Ba3Si4P6 in P21/m / r2SCAN+rVV10 / average volume per atom 24 Å3/atom [measured: volume 23.99 Å³/atom (diffraction)]
La16InGa15O48 in R-3 / hybrid DFT (HSE06) / calculated E_gap with SO coupling 5.43 eV / density 7.25 g/cm^3 / formation energy ΔEcp relative to the most competing phases 30 meV/atom